Formula & Symmetry & System & Functional & Remark & Result & lab value \\
\hline
orthorhombic Al$_3$GaSb$_4$ & Pmm2, No. 25 & external pressure of 8 GPa & LAK & doubtful: the k-mesh, or the interpolation on it, may be too coarse & DOS within ~0.2 eV of E$_F$ 0.420 states/eV per atom & - \\
orthorhombic MoTi$_3$Si$_4$ & Pmmm, No. 47 & - & PBEsol & - & DOS within ~0.2 eV of E$_F$ 0.601 states/eV per atom & - \\
Pd5IrGeSi2 & Amm2 & - & r2SCAN & - & DOS within ~0.2 eV of E$_F$ 0.347 states/eV per atom & - \\
trigonal Si$_3$C & P3m1, No. 156 & - & PBEsol & - & DOS within ~0.2 eV of E$_F$ 0.252 states/eV per atom; average electron speed at the Fermi level 5.624 10⁵ m/s & - \\
trigonal AlIn$_2$Sb$_3$ & P$\bar{3}$m1, No. 164 & - & PBE & - & DOS within ~0.2 eV of E$_F$ 0.626 states/eV per atom & - \\
trigonal Ti$_2$S & P$\bar{3}$m1, No. 164 & - & MS2 & - & DOS within ~0.2 eV of E$_F$ 0.414 states/eV per atom; average electron speed at the Fermi level 2.363 10⁵ m/s & - \\
tetragonal Ag$_3$TaTi$_2$ & P4/mmm, No. 123 & - & rSCAN & - & DOS within ~0.2 eV of E$_F$ 0.950 states/eV per atom & - \\
hexagonal Mn$_2$AsP$_2$ & P6$_3$/mmc, No. 194 & +2.25% isotropic strain within the (11$\bar{2}$0) plane & rev-vdW-DF2 & - & DOS within ~0.2 eV of E$_F$ 0.744 states/eV per atom; strain energy E$_s$ 9.601 meV per atom; ⟨σ$_∥$⟩ (tension positive) 5.214 GPa & - \\
monoclinic W$_3$Ge$_2$Si$_4$ & Cm, No. 8 & external pressure of 2 GPa & PBEsol & - & DOS within ~0.2 eV of E$_F$ 0.118 states/eV per atom & - \\
rhombohedral FeRuBi$_2$O$_6$ & R3, No. 146 & - & PBEsol & not the ground state & DOS within ~0.2 eV of E$_F$ 0.641 states/eV per atom; DOS spin polarization near E$_F$ 27.76 %; largest on-site spin moment 3.370 μB & - \\
orthorhombic VNbN$_2$ & Pmm2, No. 25 & - & PBE & - & DOS within ~0.2 eV of E$_F$ 0.136 states/eV per atom; polycrystalline shear modulus in the Voigt-Reuss-Hill approximation 224.5 GPa; Young's modulus (Voigt–Reuss–Hill average) 543.2 GPa; ν$_H$ 0.210; longitudinal sound velocity v$_l$ (polycrystalline) 9.179 km s⁻¹; transverse acoustic velocity v$_T$ in polycrystalline form 5.561 km s⁻¹ & - \\
antiperovskite SnCo$_3$C & - & -1.2% isotropic strain within the (001) plane & PBE & - & DOS within ~0.2 eV of E$_F$ 0.772 states/eV per atom; DOS spin polarization near E$_F$ -19.77 %; largest on-site spin moment 0.619 μB; strain energy E$_s$ 3.982 meV per atom; ⟨σ$_∥$⟩ (tension positive) -4.814 GPa & - \\
CuPt-ordered In$_2$AsSb & - & - & LDA & doubtful & DOS within ~0.2 eV of E$_F$ 0.033 states/eV per atom & - \\
SiSn & R3m & - & LAK & - & DOS within ~0.2 eV of E$_F$ 0.063 states/eV per atom & - \\
CoPd & R-3m & - & PBEsol & - & DOS within ~0.2 eV of E$_F$ 1.085 states/eV per atom; average electron speed at the Fermi level 3.596 10⁵ m/s; DOS spin polarization near E$_F$ -73.72 %; ΔE relative to P$\bar{6}$m2 8.08 meV per atom & - \\
monoclinic Ge$_7$Si & Cm, No. 8 & - & PBEsol & doubtful & DOS within ~0.2 eV of E$_F$ 0.029 states/eV per atom & - \\
CsCl-type AlSc & - & -1% isotropic strain within the (001) plane & PBEsol & - & DOS within ~0.2 eV of E$_F$ 0.407 states/eV per atom; average electron speed at the Fermi level 4.476 10⁵ m/s; strain energy E$_s$ 0.718 meV per atom; ⟨σ$_∥$⟩ (tension positive) -0.592 GPa & - \\
CsCl-type AgCd & - & - & PW91 & - & DOS within ~0.2 eV of E$_F$ 0.251 states/eV per atom; average electron speed at the Fermi level 15.62 10⁵ m/s & - \\
rhombohedral CuTi & R$\bar{3}$m, No. 166 & - & PBEsol & - & DOS within ~0.2 eV of E$_F$ 1.241 states/eV per atom; average electron speed at the Fermi level 3.244 10⁵ m/s & - \\
hexagonal Cu$_6$PtCo & P$\bar{6}$m2, No. 187 & -0.75% isotropic strain within the (0001) plane & PBE & - & DOS within ~0.2 eV of E$_F$ 0.830 states/eV per atom; DOS spin polarization near E$_F$ -59.58 %; largest on-site spin moment 1.571 μB; strain energy E$_s$ 1.512 meV per atom; ⟨σ$_∥$⟩ (tension positive) -2.288 GPa & - \\
tetragonal Co$_3$Fe & P4/mmm, No. 123 & -1% isotropic strain within the (100) plane & AM05 & - & DOS within ~0.2 eV of E$_F$ 1.104 states/eV per atom; average electron speed at the Fermi level 3.004 10⁵ m/s; DOS spin polarization near E$_F$ -68.58 %; largest on-site spin moment 2.555 μB & - \\
trigonal WTaN$_2$ & P3m1, No. 156 & - & r2SCAN & - & DOS within ~0.2 eV of E$_F$ 0.752 states/eV per atom; average electron speed at the Fermi level 2.635 10⁵ m/s & - \\
orthorhombic ZrHfN$_2$ & Pmmn, No. 59 & - & PBE & - & DOS within ~0.2 eV of E$_F$ 0.269 states/eV per atom & - \\
rock-salt ZrN & Fm-3m & -2.4% uniaxial strain along [110] & LDA & - & DOS within ~0.2 eV of E$_F$ 0.317 states/eV per atom; average electron speed at the Fermi level 10.31 10⁵ m/s & - \\
trigonal CoPd$_3$Se$_2$Te$_2$ & P3m1, No. 156 & +1.2% isotropic strain within the (0001) plane & r²SCAN+rVV10 & doubtful & DOS within ~0.2 eV of E$_F$ 0.686 states/eV per atom & - \\
rock-salt gallium(III) arsenide & - & - & PBE & - & DOS within ~0.2 eV of E$_F$ 0.578 states/eV per atom; average electron speed at the Fermi level 9.144 10⁵ m/s; polycrystalline shear modulus in the Voigt-Reuss-Hill approximation 21.42 GPa; Young's modulus (Voigt–Reuss–Hill average) 58.57 GPa; energy difference ΔE with respect to the wurtzite phase 298.6 meV per atom & GaAs (F-43m): shear modulus 46.6 GPa, Young's modulus 119 GPa (single crystal) \\
AlB2-type calcium disilicide & - & - & r2SCAN & - & DOS within ~0.2 eV of E$_F$ 0.508 states/eV per atom & - \\
Mn2P & P-62m & no spin & PBE & doubtful: the average over energy may be far from the value at the Fermi level itself, and can even change the other way & DOS within ~0.2 eV of E$_F$ 1.073 states/eV per atom & - \\
tetragonal Cd$_2$K$_4$CS$_2$ & P4/mmm, No. 123 & - & PBEsol & - & DOS within ~0.2 eV of E$_F$ 0.509 states/eV per atom & - \\
Pt3PdFe3 & R3 & - & PBE & - & DOS within ~0.2 eV of E$_F$ 0.851 states/eV per atom; DOS spin polarization near E$_F$ -54.43 %; largest on-site spin moment 2.915 μB & - \\
cubic AlTiBi$_2$O$_6$ & Fm$\bar{3}$m, No. 225 & - & r2SCAN & doubtful & DOS within ~0.2 eV of E$_F$ 0.341 states/eV per atom & - \\
orthorhombic Ga$_3$NSb$_2$ & Immm, No. 71 & - & rev-vdW-DF2 & - & DOS within ~0.2 eV of E$_F$ 0.291 states/eV per atom & - \\